First-principles data

When Na3AsS4 (P-421c, #114) ((100) plane strained biaxially by +1.2%) is calculated with GGA-PBE, the strain energy per atom is 0.617 meV atom⁻¹ and the mean in-plane stress σ∥ (positive = tensile) is 0.526 GPa.

When Gd2GaAlO6 (R3) is calculated with MACE-MPA-0 (machine-learned potential), the mean atomic volume is 12 Å^3/atom.

We ran GGA-PBEsol on In2AlN3 (Cmc21, #36) ((100) plane strained biaxially by +0.75%) and found that its calculated direct gap Eg,dir is 0.566 eV.

When zinc-blende SiGe (F-43m) is calculated with GW (G0W0@PBE), the calculated bandgap is 1.0 eV. Experimentally, Si0.5Ge0.5 (alloy, amorphous) has an optical gap of 1.43 eV (film, hydrogenated a-Si,Ge:H, about 50 at.% Ge, magnetron sputtered, Tauc plot).

When InAlO3 (R32, #155) is calculated with GGA-PBEsol (remark: doubtful), the harmonic mean of the directional hole effective masses is 1.727 mₑ.

We ran LAK on ordered Sn0.25Ge0.75 (R3m, #160) ((0001) plane strained biaxially by +0.5%) and found that its calculated bandgap is 0.0 eV.

When Ag2GaAlS4 (I-4, #82) is calculated with r²SCAN (remark: doubtful: it includes the strain energy of another functional's geometry), the ΔHf is -0.8 eV per atom.

We ran PET-MAD-S 1.6 (machine-learned potential) on Hf2Ta3C5 (R-3m, #166) and found that its VRH shear modulus G is 155.3 GPa, its Young's modulus (Voigt–Reuss–Hill average) is 385.0 GPa, its C11 is 453.2 GPa, its C12 is 133.8 GPa, its C13 is 166.6 GPa and its C33 is 376.0 GPa.

We ran GW (G0W0@PBE) on GaAlN2 (P3m1) and found that its calculated direct gap Eg,dir is 4.490 eV.

When WMoS3Te (P3m1, #156) ((0001) in-plane biaxial strain of +3%, no out-of-plane cell relaxation) is calculated with PBE+D3(BJ), the average nearest-neighbor distance is 2.484 Å, the shortest bond length from S to its first coordination sphere is 2.426 Å and the longest S–X distance (X = first-shell neighbor) is 2.445 Å.

We ran GGA-PBE on monoclinic AlNbO4 (C2/m, #12) (ε_[100] = -0.5%, uniaxial) (remark: doubtful) and found that its harmonic mean of the directional hole effective masses is 3.118 mₑ.

We ran PW91 on Ba2MnMoO6 (P4/mmm) and found that its DOS near EF (about ±0.2 eV) is 0.257 states/eV per atom, its spin polarization around the Fermi energy is -15.32 % and its largest local spin magnetic moment μ_spin is 3.282 Bohr magnetons. Experimentally, Ba2MnMoO6 (Fm-3m) has an ordered moment of 3.87 μB (for Mn, 1.5 K, neutron powder diffraction).

When ordered Sc0.5Al0.5N (R-3m, #166) is calculated with GGA-PBE, the ΔHf is -1.7 eV per atom.

When SrCaZr2O6 (I-42m, #121) is calculated with rigid-ion Morse (force field) (remark: without LO-TO splitting), the ω_max(Γ) is 950 cm^-1.

We ran rev-vdW-DF2 on SnGe3SSe3 (Pm, #6) (pressure: 1 GPa) and found that its mean atomic volume is 23 Å^3/atom.

When Ga4AsPN2 (P-42m, #111) is calculated with GGA-PBEsol, the C44 is 76.48 GPa, the ν (Hill average) is 0.275, the empirical Vickers hardness estimate is 8.877 GPa, the longitudinal wave velocity of the polycrystalline aggregate is 5.929 km s⁻¹, the shear sound speed (polycrystalline) is 3.301 km s⁻¹ and the Debye characteristic temperature from elastic data is 435.4 K.

We ran SevenNet-l3i5 (machine-learned potential) on Mn2Fe2PdNi11 (Amm2, #38) ((100) plane strained biaxially by +1%) and found that its strain energy per atom is 1.266 meV atom⁻¹ and its mean in-plane stress σ∥ (positive = tensile) is 1.740 GPa.

When MnCoPtNi (Pmmm, #47) ((001) in-plane biaxial strain of +4.5%, no out-of-plane cell relaxation) is calculated with r²SCAN, the DOS near EF (about ±0.2 eV) is 0.530 states/eV per atom, the mean carrier speed at the Fermi energy is 4.864 10⁵ m/s, the spin polarization around the Fermi energy is -40.62 % and the largest local spin magnetic moment μ_spin is 3.930 Bohr magnetons.

When MgSnCSe (R3m, #160) (ε_[11-20] = -0.8%, uniaxial) is calculated with GGA-PBEsol (remark: without LO-TO splitting), the ω_max(Γ) is 640 cm^-1.

When Mg3SnGe2Si2N8 (P1, #1) is calculated with GGA-PBEsol (remark: doubtful), the electron band mass is 1.28 mₑ.

We ran GGA-PBE on TiAl2 (Cmmm) (+2.4% uniaxial strain along [100]) (remark: without LO-TO splitting) and found that its ω_max(Γ) is 346 cm^-1.

When wurtzite BP is calculated with GFN1-xTB (tight binding), the harmonic mean of the directional hole effective masses is 0.293 mₑ.

When Ga2NP (Cm, #8) (ε_[100] = +1%, uniaxial) is calculated with PET-OMat-S (machine-learned potential), the mean atomic volume is 16 Å^3/atom.

We ran PET-OMat-S (machine-learned potential) on ZrVN2 (P-6m2, #187) and found that its VRH shear modulus G is 113.0 GPa, its Young's modulus (Voigt–Reuss–Hill average) is 294.8 GPa, its C11 is 426.2 GPa, its C12 is 142.9 GPa, its C13 is 156.2 GPa and its C33 is 514.1 GPa.

We ran MACE-MPA-0 (machine-learned potential) on ferroelectric orthorhombic HfO2 and found that its mean atomic volume is 11 Å^3/atom. When HfO2 (P21/c) is measured, the volume is 11.53 Å³/atom (diffraction).

When HfZrSe3Te (P21/m, #11) is calculated with GGA-PBE, the calculated bandgap is 0.0 eV.

We ran GGA-PBE on AsTaO4 (Cmmm, #65) (remark: doubtful) and found that its calculated bandgap is 1.1 eV.

When β-Ge3N4 (P63/m, #176) is calculated with GGA-PBEsol, the electron band mass is 0.23 mₑ.

We ran GW (G0W0@PBE) on wurtzite GaP (P63mc, #186) and found that its calculated direct gap Eg,dir is 2.013 eV. Experiment gives GaP (P63mc) a band gap of 2.19 eV (nanostructure, film, 10 K, photoluminescence excitation).

We ran r²SCAN on TiCuAl (P3m1, #156) and found that its VRH shear modulus G is 52.40 GPa, its Young's modulus (Voigt–Reuss–Hill average) is 136.5 GPa, its C11 is 188.4 GPa, its C12 is 65.96 GPa, its C13 is 71.40 GPa and its C33 is 251.4 GPa.

When Fe6Co (C2/m, #12) (ε_[001] = -0.5%, uniaxial) is calculated with PET-OMat-S (machine-learned potential), the strain energy per atom is 0.206 meV atom⁻¹ and the uniaxial stress σ (positive in tension) is -1.208 GPa.

We ran PET-MAD-S 1.6 (machine-learned potential) on ordered W0.25Mo0.75 (Pmma, #51) (ε_[001] = +3.6%, uniaxial) and found that its strain energy per atom is 16.98 meV atom⁻¹ and its uniaxial stress σ (positive in tension) is 9.500 GPa.